Calculated properties

1. HfVS4 (space group P-3m1), +2% biaxial strain in the (0001) plane: PBE magnetization M 0.18 μB/atom
2. Sr2NiWO6 (space group I4/m): LDA magnetization M 0.20 μB/atom
3. face-centered cubic Co, magnetic moments reversed on every other (001) plane: PBE magnetization M 0.00 μB/atom; vs measured: Co (fcc, Fm-3m): saturation moment per atom = 1.8 μB
4. Fe5B2Si (space group I4/mcm): LDA magnetization M 1.03 μB/atom; vs measured: saturation moment per atom = 1.133 μB (tetragonal Cr5B3 type, ceramic, 5 K, SQUID magnetometry)
5. MnFeNi2 (space group Pmmm), -2% biaxial strain parallel to (100): PBE magnetization M 1.84 μB/atom
6. Cs2Cu3ZrF12 (space group R-3m): PBE (remark: doubtful) magnetization M 0.17 μB/atom
7. Fe3Rh (space group Fm-3m), in the unit cell of Fe3Al: PBEsol magnetization M 2.16 μB/atom; vs measured: unstrained Fe0.75Rh0.25 (alloy): saturation moment per atom = 2.39 μB (0 K)
8. FeCo2NiB4 (space group Pm): PBE magnetization M 0.03 μB/atom
9. Sr2NiF6 (space group Cmce): PBE+U magnetization M 0.22 μB/atom
10. LiMn4O8 (space group R-3m), uniaxially strained by -1% along [0001]: PBEsol magnetization M 0.85 μB/atom
11. AgCrP2Se6, sheet, +3.6% uniaxial strain in its plane, at right angles to a shortest lattice vector: WC magnetization M 0.30 μB/atom
12. Ir9Ni3C5 (space group P-62m): PBE magnetization M 0.21 μB/atom
13. MgMnSSe (space group Pmm2): WC (remark: not the ground state) magnetization M 1.25 μB/atom
14. VTaSe4 (space group P-6m2), +1.6% biaxial strain in the (0001) plane: PBEsol magnetization M 0.15 μB/atom
15. ZrVSe4 (space group Pc), -1.2% biaxial strain parallel to (001): HSE06 magnetization M 0.17 μB/atom
16. ZnNiO2 (space group R-3m): LDA magnetization M 0.50 μB/atom
17. Ti2MnFe (space group P4/mmm), +2.25% (001) biaxial strain, out-of-plane dimension fixed: r²SCAN (remark: doubtful) magnetization M 0.31 μB/atom
18. alpha-LiFePO4, +0.5% biaxial strain parallel to (001): LAK magnetization M 0.57 μB/atom; vs measured: unstrained LiFePO4 (orthorhombic olivine, Pnma): saturation moment per atom = 0.6286 μB (single crystal, in a saturating field, 5 K, pulsed-field magnetization)
19. TiCrN2 (space group P4/mmm): PBEsol magnetization M 0.60 μB/atom
20. Mn2PBr (space group Cm), uniaxially strained by -2% along [100]: PBEsol magnetization M 0.00 μB/atom
21. LaMnSi2 (space group Cmcm), -1% biaxial strain in the (100) plane: PBEsol magnetization M 0.45 μB/atom; vs measured: LaMnSi2 (Cmcm): net moment = 0.45 μB/atom (extrapolated to infinite field, at 4.2 K, by magnetic measurements, on a polycrystal)
22. Co3PtTe4 (space group P2/m): PBE magnetization M 0.14 μB/atom
23. ordered VW0.5Mo0.5S4 (space group P3m1): r2SCAN+rVV10 magnetization M 0.16 μB/atom
24. LuFeO3 (space group P63cm), uniaxially strained by -1.6% along [0001]: PBE magnetization M 0.82 μB/atom; vs measured: unstrained LuFeO3 (orthoferrite, Pnma): saturation moment per atom = 0.0108 μB (in a saturating field, weak ferromagnetic moment of canted antiferromagnet)